First-principles data

r2SCAN run on LaVO4 (space group I41/a) finished: compression modulus = 135 GPa [measured: LaVO4 (P21/c): bulk modulus = 99 GPa (equation of state)]
a learned potential, on slabs that it relaxed and DFT didn't run on MgSi8As10 (space group C2/m, no. 12) finished: average surface energy of the equilibrium crystal shape from slabs relaxed with a machine-learned potential rather than DFT = 0.43 J m-2, fractional contribution of the dominant facet family to the Wulff surface area, using MLFF-relaxed rather than DFT-relaxed slabs = 34 %, equilibrium morphology flatness from MLFF-optimised slabs without DFT re-optimisation = 1.76, Wulff shape elongation (MLIP-relaxed slabs, no DFT relaxation) = 2.38, Wulff particle sphericity Ψ (surface slabs relaxed by a machine-learning force field, not DFT) = 0.74